1. SrPtZn in P-6m2: HSE12s+SOC calculated band gap 0.00 eV
2. In2AlGa5B2P10 in Cm: HSE calculated band gap 0.89 eV
3. ScPd2Sn, (10-10) film, around 12 Å in thickness, indices relative to the ordered structure's axes: GGA-PBEsol calculated band gap 0.00 eV
4. YNi4Sn6 in I-42m, (001) surface plane, thickness t = 9.3 Å: HSE12s calculated band gap 0.00 eV
5. Zn2In3 in P4/mbm: HISS calculated band gap 0.00 eV
6. BaPd2SnSb in P21/m, (010) surface plane, thickness t = 4.7 Å: HSE calculated band gap 0.00 eV
7. VMo3, (010) film, about 9 Å thick ({110} on the underlying cubic axes), with Ta for the outermost V: r²SCAN calculated band gap 0.00 eV
8. Sr2Ag2Ge in C2/c, (010) surface plane, thickness t = 11.9 Å: r²SCAN calculated band gap 0.00 eV
9. Cs2PdHgCl6 in I4/mmm, (100) surface plane, thickness t = 7.4 Å: HSE calculated band gap 3.32 eV
10. RhNi2Te6 in P-31m, (10-10) surface plane, thickness t = 11.6 Å: HSE calculated band gap 0.00 eV
11. CaRuBN in P4/nmm, (100) surface, 7.1 Å film: v2-sregTM calculated band gap 0.00 eV
12. CaBiO2I in I4mm, (100) surface plane, thickness t = 4.0 Å: optB86b-vdW calculated band gap 2.47 eV
13. Pd3AgZn in C2/m: r²SCAN calculated band gap 0.00 eV
14. Y2ZrN3 in P-3m1, (10-10) surface plane, thickness t = 8.7 Å: HSE calculated band gap 0.00 eV
15. Ga-III in I4/mmm, (110) surface plane, thickness t = 6.0 Å: PBEsol+D3 calculated band gap 0.00 eV [experimental value: bulk Ga (phase not stated): band gap 0 eV (a metal, no gap)]
16. cubic perovskite SrFeO3: PBEsol+DMFT calculated band gap 0.00 eV [experimental value: SrFeO3 (Pm-3m): band gap 0.0 eV (film, ellipsometry)]
17. RhPt2Al3 in P4/mmm, (110) surface plane, thickness t = 8.2 Å: r2SCAN+SOC calculated band gap 0.00 eV
18. HfZr2Se3Te3 in Cm, sheet, number of layers: 2: optB86b-vdW calculated band gap 0.00 eV
19. TaMo6 in R-3, (11-20) surface, 11.8 Å film: GGA-PBEsol calculated band gap 0.00 eV
20. Y2Sc2BiTe3 in Cmmm: LDA (VWN) calculated band gap 0.00 eV
21. Ta4Ir5Zn in P4/mmm: GGA-PBEsol calculated band gap 0.00 eV
22. Y6In5Ga in Cmmm, (010) surface plane, thickness t = 15.6 Å: r2SCAN+D3(BJ)-ATM+SOC calculated band gap 0.00 eV
23. AuCu in Pm-3m, (110) surface, 6.5 Å film: r²SCAN calculated band gap 0.00 eV
24. Pu4SO3F4 in I-42m: HSE (remark: doubtful) calculated band gap 2.30 eV
25. MnPd8 in I4/mmm: r²SCAN calculated band gap 0.00 eV
26. TaMo2B2 in P4/mbm: HSE calculated band gap 0.00 eV
27. Pb2SnS3 in Pmmn, (100) surface, 12.4 Å film: HSE calculated band gap 1.27 eV
28. Cs2Li3I5 in C2/m, (010) surface plane, thickness t = 9.3 Å: HSE03+SOC calculated band gap 4.32 eV
29. V3AsN in Cmcm, (110) surface plane, thickness t = 11.7 Å: GGA-PBEsol calculated band gap 0.00 eV [experimental value: bulk V3AsN (filled Re3B type, Cmcm): band gap 0 eV (a metal, no gap)]
30. Pt5Al in Cmmm: HSE calculated band gap 0.00 eV
31. CoNiCu4 in P3m1, (11-20) surface plane, thickness t = 3.7 Å: HSE calculated band gap 0.00 eV
32. NdZnAsO in P4/nmm, (100) surface plane, thickness t = 4.0 Å: PBEsol+SOC calculated band gap 0.00 eV [experimental value: bulk NdZnAsO (P4/nmm): band gap 1.9 eV (optical)]